When ordered In0.625Ga0.375Se0.875S0.125 in P3m1 (pressure: 1.5 GPa) is calculated with HSE06+D3, the calculated smallest valence-to-conduction band gap at the same k-point is 1.287 eV. We ran evGW@r2SCAN on CdGaPSe in R3m and found that its calculated smallest valence-to-conduction band gap at the same k-point is 1.803 eV. When In4Ga2Te3Se3 in P3m1 (+1.2% biaxial strain in the (0001) plane) is calculated with mBEEF, the calculated smallest valence-to-conduction band gap at the same k-point is 0.557 eV. We ran rVV10 on carbon dioxide (CO2) in R-3c (pressure: 0.5 GPa) and found that its calculated smallest valence-to-conduction band gap at the same k-point is 6.438 eV. When Na2TlNbO4 in I-42m is calculated with r²SCAN, the calculated smallest valence-to-conduction band gap at the same k-point is 4.016 eV. We ran SOGGA11-X on ordered Mg0.2Hg0.8S in P3m1 (P3m1 ordering, 10% unlike pairs) and found that its calculated smallest valence-to-conduction band gap at the same k-point is 2.497 eV. When B1 yttrium(III) nitride (under biaxial strain of -0.5% in the (111) plane) is calculated with RS-DDH, the calculated smallest valence-to-conduction band gap at the same k-point is 1.261 eV. Experimentally, unstrained YN (Fm-3m) has a smallest direct gap of 1.45 eV (powder, optical absorption edge). When C5H5Cl3Hf in P2_1/m (pressure: 1.5 GPa) is calculated with rVV10, the calculated smallest valence-to-conduction band gap at the same k-point is 3.614 eV.